r2SCAN run on PdNiGe (space group P4/nmm), Au_Ni, substitution level 1/8 finished: density of states within about 0.4 eV of the Fermi level = 0.314 states/eV per atom
HSE06@PBE run on SnGeSeTe (space group R3m), (11-20) surface, 10.5 Å film finished: calculated band gap = 0.86 eV
r2SCAN+D3(BJ)-ATM run on Ti3SiC (space group Pnma), (001) surface, 11.8 Å thick finished: density of states within about 0.2 eV of the Fermi level = 0.775 states/eV per atom
PET-MAD-S 1.6 (machine-learned potential) run on Ti3NTe (space group Cmcm), W substituting for Ti (site 2 of 2), 1 in 18 finished: substitution energy = 2.33 eV
HISS run on powellite (calcium molybdenum oxide), Ga_Ca, substitution level 1/4 finished: calculated widest gap near the Fermi level = 3.238 eV, calculated gap between filled and empty levels = 1.369 eV, net spin moment of the cell = 1 μB [experimental value: undoped CaMoO4 (I41/a): band gap = 3.87 eV (powder, optical band gap)]
r2SCAN+SOC run on Cd2GeAs4 (space group Pnma), Hg_Cd, substitution level 1/8 finished: substitution energy = 0.52 eV
r2SCAN+D4+SOC run on Ba2BiI (space group R-3m) finished: hole mass (harmonic mean over directions) = 0.455 m_e
BEEF-vdW run on barytocalcite Ba0.5Ca0.5CO3, (010) surface, 10.4 Å thick (remark: doubtful: it includes the strain energy of another functional's geometry) finished: surface energy = 0.78 J/m²